Mg5Se2Te3 (R3m, no. 160) was studied in DFT-PBEsol, where its mean atomic volume equals 30.3 Å^3/atom. Ca2Pd3In (R-3m, no. 166) was studied in HSEsol, where its mean atomic volume equals 19.8 Å^3/atom. In the lab, Sn (I41/amd) shows a volume of 27.06 Å³/atom (298 K, diffraction). Sn (Cmcm, no. 63) was studied in DFT-PBEsol, where its mean atomic volume equals 37.6 Å^3/atom. Within MS1, Ca3PbS4 (P4/mmm, no. 123) is found to have a mean atomic volume of 24.6 Å^3/atom.